[PBEsol] Cr4PdAlS8 [F-43m, No. 216], moments at tetrahedral angles: mean distance to the nearest neighbour = 2.305 Å
[LDA] Cr2InC [R3m, No. 160]: calculated band gap = 0.0 eV
[SevenNet-0 (machine-learned potential)] Ba5ZnCd5 [Amm2], -1% biaxial strain in the (001) plane: energy relative to the unstrained cell = 0.342 meV/atom, mean in-plane stress, positive in tension = -0.163 GPa
[MACE-MPA-0+D3(BJ) (machine-learned potential)] NbCl5 (niobium(V) chloride) [P63/mmc, No. 194]: formation energy = -1.4 eV/atom [experimental value: NbCl5 (C2/m): formation enthalpy -797.7 kJ/mol (at 298 K)]
[PBEsol] FeMnAl2 [P4/mmm, No. 123] (remark: without LO-TO splitting): highest zone-center phonon = 351 cm-1
[r2SCAN] TiNbNiAl5 [P2, No. 3]: density of states within about 0.2 eV of the Fermi level = 0.648 states/eV per atom
[PBEsol] NbCo2Ag [Fm-3m]: formation energy = 0.1 eV/atom
[SevenNet-l3i5 (machine-learned potential)] Sn2Ge5Se3Te4 [Cm]: formation energy = -0.2 eV/atom
[r²SCAN+D3(BJ)] BiGaSe2Te [R3m, No. 160], under an applied pressure of 8 GPa: density of states within about 0.2 eV of the Fermi level = 0.184 states/eV per atom
[PBEsol] HfTi3O8 [R-3m, No. 166]: hole mass (harmonic mean over directions) = 0.636 m_e
[PBEsol] MgZn5Se6 [P3m1], on the lattice of MgZn5S6: mean electronic relative permittivity = 6.749, long-wavelength refractive index (mean over directions) = 2.598
[HISS] MnPdNi4 [F-43m], spins up-up-down-down (remark: doubtful: the cells may be in different spin or electronic states, so their differences needn't come from the stated change): density of states within about 0.4 eV of the Fermi level = 0.257 states/eV per atom, largest spin moment on one atom = 4.492 μB, energy relative to the parallel start = -574.3 meV per Mn atom